First-principles data

Sr3ZnAs2O9 (P-3m1), (01-12) surface / r²SCAN / ionization energy: 5.62 eV
BaCoO2 (P3121), transition: Néel / r2SCAN+U fit to orders, Monte Carlo / antiferromagnetic ordering temperature T_N by total-energy mapping: 176 K; vs experiment: Néel temperature = 335 K (by magnetic susceptibility, on a powder)
CoAl2 (Fd-3m), (111) surface, no spin / r²SCAN / surface formation energy: 1.91 J m-2
FeB2 (Pnma), temperature: 900, doping: 20 / scattering in proportion to the density of states in r2SCAN / S (n-type, 10²⁰ cm⁻³, 900 K, τ ∝ 1/DOS): -325 μV/K / thermopower at p = 10²⁰ cm⁻³ and T = 900 K with a scattering rate proportional to the density of states: 253 μV/K
K3AuGe4 (Pmmn) / r²SCAN / theoretical electronic band gap: 0.97 eV
ordered Hg0.25Zn0.75Te (Pmn21) / G₀W₀@HSE06 / minimum direct energy gap Eg from HSE06-based G₀W₀: 1.94 eV / minimum direct gap minus fundamental gap (G0W0 on HSE06): 0.00 eV
Ti3Zn2N (P4132) / PBEsol / volume per atom: 12.9 Å³ per atom
tetragonal TlInTe2 (I4/mcm) / r2SCAN+rVV10 / modulus of rigidity: 16 GPa / Young's modulus E: 40 GPa
SnGe2O6 (C2/c) / r²SCAN / volume per atom: 13.3 Å³ per atom
ordered Sb2Se2.25S0.75 (P-1) / r2SCAN+rVV10 / volume per atom: 27.2 Å³ per atom
SrCa2P2 (P-3m1) / HSE06 / theoretical electronic band gap: 2.32 eV
La3SiN (Pnma), (101) surface / r²SCAN / surface formation energy: 0.78 J m-2
zinc-blende CoO / r²SCAN / density: 5.44 g/cm^3 / E_compound − E_competing phases: 65 meV per atom / energy of cohesion: 4.88 eV atom⁻¹; vs experiment: CoO (Fm-3m): cohesive energy = 911.8 kJ/mol (298 K); CoO (rock salt, Fm-3m): density = 6.438 g/cm³ (299 K, X-ray density)
Na4TeO5 (P-1) / HSE06 / theoretical direct gap Eg^dir: 4.16 eV / theoretical band gap in the presence of spin-orbit coupling: 4.03 eV
chalcopyrite AgAlSe2 (I-42d) / HSE06 / theoretical direct gap Eg^dir: 2.31 eV; vs experiment: band gap = 2.55 eV
YVO3 (Pnma) / HSE06 / volume per atom: 11.2 Å³ per atom; vs experiment: volume = 11.14 Å³/atom (diffraction)
Zr2ZnAs (P21/m), (20-1) surface / r²SCAN / workfunction: 4.00 eV
BaRuO4 (I41/a) / r²SCAN / total magnetic moment per atom: 0.00 Bohr magnetons per atom
LuRhGe (Pnma) / r2SCAN+rVV10 / theoretical electronic band gap: 0.00 eV
LaFe9Si4 (I4/mcm) / r2SCAN+DMFT at 600 K with a fixed double counting / minimum of the magnetic-ion character at the VBM and at the CBM (DMFT, 0 if gapless or if the gap is set by a wide band): 0.00 % / average long-lived magnetic moment of the Fe atoms from DMFT: 0.83 μB
Pd3Cu5 (Cmmm) / the RPA on a reaction (on r2SCAN's orbitals, with some energies from r2SCAN) (remark: with the correction of another form of a product) / energy released on reaction with solid S (RPA): 0.67 eV per S atom
AgZn2BO4 (I-42m) / r²SCAN / bulk modulus B: 165 GPa
Rb2TeSe4 (C2/m) / r2SCAN+rVV10 / E_form: -0.75 eV atom⁻¹
Hf3NbC4 (R-3m) / the RPA on the bulk modulus (on r2SCAN's orbitals) / B0 (RPA): 268 GPa